Calculated properties

| Crystal | Space group | System | Theory | Remark | Result | expt. |
|---|---|---|---|---|---|---|
| hexagonal SnCa3 | No. 194 | neutral Ca_Sn, cell size N_atoms = 24 | r²SCAN | - | density of states within about 0.4 eV of the Fermi level 0.643 states/eV per atom | - |
| trigonal MoTaSi2C4 | No. 156 | - | GGA-PBEsol | - | density of states within about 0.2 eV of the Fermi level 0.391 states/eV per atom; shear modulus (Hill average) 81.31 GPa; Young's modulus (Hill average) 217.4 GPa; elastic constant C11 378.2 GPa; elastic constant C12 130.7 GPa; elastic constant C13 130.7 GPa | - |
| AgZn2GaTe4 | Pm | - | r²SCAN | - | elastic Debye temperature 192.6 K | - |
| tetragonal Al2CuNi3 | No. 123 | neutral V_Ni (next to 8 Al and 6 Ni), 24-atom cell, μi = μi(pure element) | r²SCAN | - | formation energy 1.30 eV | - |
| tetragonal Al2Au7Mg | No. 139 | - | r²SCAN | - | lattice constant a 4.286 Å; lattice constant c 19.55 Å; density 13.47 g/cm³; mean distance to the nearest neighbour 2.654 Å; shortest distance between two atoms 2.589 Å | - |
| polar orthorhombic zirconium oxide | - | - | rigid-ion Morse (force field) | - | volume 11.4 Å³/atom | volume 11.28 Å³/atom (diffraction) |
| tetragonal Al2ZnPdAg8 | No. 107 | long dopant–dopant distance | LDA | doubtful: it includes the strain energy of another functional's geometry | interaction energy of the pair (negative for attraction) 0.153 eV | - |
| Zr6Pb2O | P4/mnc | neutral Pb vacancy, 36-atom cell | r²SCAN | - | density of states within about 0.4 eV of the Fermi level 0.780 states/eV per atom | - |
| trigonal In6MgCa2 | No. 164 | (10-10) surface plane, 11.1 Å thick | GGA-PBEsol | - | work function 3.54 eV | - |
| tetragonal Al5PdCo4 | No. 123 | (101) surface plane, 8.3 Å thick | r2SCAN+rVV10 | doubtful: it includes the strain energy of another functional's geometry | surface energy 2.65 J/m2 | - |
| rhombohedral GaCoV3Se8 | No. 160 | neutral Vac_V, cell size N_atoms = 26 | PBEsol+DMFT | - | largest lasting moment of a d shell in the paramagnet 0.833 μB; largest instantaneous moment of a d shell 1.954 μB | - |
| tetragonal Pt3MnLa2As4 | No. 115 | neutral V_La, cell size N_atoms = 30 | GGA-PBEsol | not the ground state | mean outward shift of the defect site's first shell of neighbours -0.010 Å; largest shift of a host atom 0.087 Å | - |
| triclinic CaSb2F12 | No. 2 | 2D form, number of layers: 1 | r2SCAN+D3(BJ) | - | electron affinity 5.07 eV | - |
| trigonal VNb3N4 | No. 156 | (11-20) surface plane, 6.2 Å thick | r²SCAN | - | mean distance to the nearest neighbour 1.940 Å; distance between the film's outermost nuclei 5.003 Å; shortest distance between two atoms 1.783 Å | - |
| orthorhombic Zn2NI | No. 62 | (100) surface plane, 9.5 Å thick | HSE06 | - | ionization potential 6.39 eV | - |
| LiNbO3-type zinc metagermanate | No. 161 | Sc_Zn, 1 in every 8 substituted | HSE06 | - | calculated widest gap near the Fermi level 3.342 eV; calculated gap between filled and empty levels 0.000 eV | - |
| CaAl2O4 | P21/m | - | HSE06 | - | calculated widest gap near the Fermi level 6.778 eV; calculated gap between filled and empty levels 6.778 eV | - |
| tetragonal TiLaSb2 | No. 129 | (100) surface plane, 12.7 Å thick | HSEsol | - | work function 3.79 eV | - |
| trigonal AgYSe2 | No. 164 | (11-20) surface plane, 16.1 Å thick | GGA-PBEsol | - | electron affinity 3.86 eV | - |
| tetragonal VTi4N4 | No. 87 | (001) surface plane, 6.3 Å thick | HSE06 | - | density of states within about 0.2 eV of the Fermi level 0.263 states/eV per atom; spin polarisation near the Fermi level 13.85 %; largest spin moment on one atom 1.781 μB | - |
| WTaSi | - | (010) slab, approximately 9 Å in thickness, {100}-oriented with respect to the parent tetragonal axes | r²SCAN | - | density of states within about 0.2 eV of the Fermi level 0.811 states/eV per atom | - |
| tetragonal NiRhYB2C | No. 119 | (100) surface plane, 5.4 Å thick | GGA-PBEsol | - | density of states within about 0.2 eV of the Fermi level 0.421 states/eV per atom | - |
| YLuZn2P2O2 | P2/m | - | GGA-PBEsol | - | formation energy -1.90 eV/atom | - |
| rhombohedral KHS | R3m, no. 160 | Rb replacing K, 1 of 12 replaced | r²SCAN | - | calculated widest gap near the Fermi level 3.828 eV; calculated gap between filled and empty levels 3.828 eV | - |
| hexagonal Al3CuIr2Hf3 | No. 189 | - | v2-sregTM | - | calculated band gap 0.00 eV | - |
| tetragonal Al3Ni2Co4Ti3 | No. 99 | neutral Ti_Ni (13-fold site), cell size N_atoms = 48 | r²SCAN | doubtful | net spin moment of the cell 10.3 μB; largest spin moment on one atom 1.443 μB | - |
| rutile stannic oxide | No. 136 | (101) surface plane, 5.3 Å thick | HSEsol | - | electron affinity 6.08 eV | SnO2 (P42/mnm): electron affinity 4.3 eV |
| monoclinic SnPb3Se2Te2 | No. 8 | - | HSE06 | - | calculated smallest direct gap 0.846 eV | - |
| tetragonal BeGeSb2 | No. 122 | - | r²SCAN | - | calculated band gap 0.22 eV | - |
| In4N3As | Pmm2 | Si substituting for In (next to 2 N), 1 in 16 | OFR2 | doubtful: it includes the strain energy of another functional's geometry | substitution energy -0.52 eV | - |
| monoclinic Sn5Ge11 | No. 6 | Si_Sn (site 5 of 5), 1 in every 10 substituted | SevenNet-l3i5 (machine-learned potential) | - | substitution energy 0.09 eV | - |
| tetragonal Pd2La2Ca | No. 127 | neutral V_Ca, cell size N_atoms = 30 | TM | - | density of states within about 0.4 eV of the Fermi level 0.859 states/eV per atom | - |